First-principles data

- Eu3FeO (Pm-3m), -3% biaxial strain in the (110) plane, other dimensions held: PBE largest local magnetic moment (spin contribution) 6.526 μ_B, elastic strain energy 10.13 meV per atom, ⟨σ∥⟩ (tension positive) -3.971 GPa
- ZrTiO4 (Pc), -3.6% biaxial strain in the (010) plane, other dimensions held: CHGNet 0.3.0 (machine-learned potential) elastic strain energy 37.58 meV per atom, ⟨σ∥⟩ (tension positive) -16.41 GPa
- Al1 In1 N2 (R3m): PET-OMat-S (machine-learned potential) volume per atom 13.2 Å3/atom
- Pt1 Si4 Ti3 (Pm), uniaxial strain ε = -3% along [001]: MACE-MPA-0 (machine-learned potential) elastic strain energy 2.781 meV per atom, σ (uniaxial, tension positive) -2.074 GPa
- 1T-hafnium disulphide, uniaxial strain ε = +1% along [11̄00]: r2SCAN+D3(BJ)-ATM volume per atom 22.7 Å3/atom
- ideal β-cristobalite germanium oxide (Fd3̄m): PBEsol+D3(BJ) volume per atom 21.4 Å3/atom [measured: GeO2 (P42/mnm): volume = 9.23 Å³/atom (diffraction)]
- HfSnSi2O8 (I-4m2): mBJ effective mass of electrons 0.50 m_e
- Ag1 Co1 Ru1 (I4mm): SevenNet-0 (machine-learned potential) formation energy per atom 0.28 eV per atom
- In4 S1 Se2 Te3, 2D sheet: PBE mean 2D Young's modulus 39.25 N/m
- Mo2SSe2Te (P3m1), -1.5% biaxial strain in the (0001) plane: PBE+D3(BJ) effective mass of electrons 0.53 m_e
- HfPtSi2 (Pmn21), +3% biaxial strain in the (100) plane: PBE calculated band gap Eg 0.00 eV
- ZrSiC2 (P63mc): PBE (remark: without LO-TO splitting) highest Γ-point phonon frequency 782 cm^-1
- Ba2 O6 Sn1 Ti1 (Fm3̄m), +1.5% (110) biaxial strain: PBE (remark: without LO-TO splitting) highest Γ-point phonon frequency 692 cm^-1
- Na2 Nb1 O6 Os1 (R3̄): PBEsol formation energy per atom -1.97 eV per atom
- Al6 As2 P3 Sb1 (Cm): PBEsol+D3 volume per atom 22.5 Å3/atom
- C1 Cr6 Cu2 N1 (Fm3̄m): PBEsol D(E) averaged from about 0.2 eV below to about 0.2 eV above EF 1.344 states/eV per atom
- Ag3 Al4 La2 Ni3 (Amm2): PBE calculated band gap Eg 0.00 eV
- Ge1 O8 Ti1 Zr2 (Pmm2): mBJ (remark: doubtful) hole conductivity effective mass (directional harmonic mean) 1.691 m_e
- Ge3 Si2 Sn1 (P3m1): r2SCAN (remark: doubtful: the gap is so narrow that the bands may be crossed or inverted) calculated band gap Eg 0.13 eV
- caesium sulphide (Cs₂S) (P4₂/mnm): rev-vdW-DF2 volume per atom 53.4 Å3/atom [measured: Cs2S (Pnma): volume = 39.93 Å³/atom (diffraction)]
- Ge1 Pd1 Pt3 Si3 (Pm): PBE density 11.26 g cm⁻³, average nearest-neighbour interatomic distance 2.452 angstrom, lattice parameter along the a axis 5.696 angstrom, cell length b 3.614 angstrom, c 6.082 angstrom, angle β between the conventional lattice vectors a and c 90.13 °
- Mo2 Nb1 (P3̄m1), [11̄00]–[0001] shear strain: +1.5%: PBE average nearest-neighbour interatomic distance 2.759 angstrom, shortest Mo–neighbor distance in the first coordination shell 2.754 angstrom, maximum first-shell bond length around molybdenum 2.793 angstrom
- Ga8P7As (F-43m), +0.75% biaxial strain in the (111) plane: PBE volume per atom 21.4 Å3/atom
- BaMnFeO4 (Cmc21): r2SCAN largest local magnetic moment (spin contribution) 3.890 μ_B
- ceria (CeO2) (Fm-3m): PBE calculated band gap Eg 1.84 eV [measured: band gap = 3.2 eV (bulk)]
- Al1 B3 N4 (Pmm2), 1.5 GPa: PBE+D3(BJ) volume per atom 9.5 Å3/atom
- Ruddlesden-Popper Sr₂ZrO₄: PBEsol density 5.130 g cm⁻³, average nearest-neighbour interatomic distance 2.160 angstrom, lattice parameter along the a axis 4.108 angstrom, c 12.68 angstrom, ⟨d⟩ from the Zr site to its 6 NNs 2.069 angstrom
- magnesium sulphide (MgS) (P6₃mc), -1.5% (112̄0) biaxial strain: LDA effective mass of electrons 0.24 m_e
- Cu2 Ge1 Te4 Zn1 (I4̄2m), +3% strain along [001], no Poisson relaxation: PET-OMat-S (machine-learned potential) (remark: without LO-TO splitting) highest Γ-point phonon frequency 205 cm^-1
- YSi2NbO8 (I-4): SevenNet-l3i5 (machine-learned potential) compression modulus 209 GPa
- SiBr3 (C2/m), +2.25% shear strain between [100] and [010]: r2SCAN+D3(BJ) elastic strain energy 0.325 meV per atom, shear component of the stress tensor 0.138 GPa
- Hg1 S1 Se1 Zn1 (R3m), uniaxial strain ε = -1.2% along [0001]: Stillinger-Weber (force field) volume per atom 23.7 Å3/atom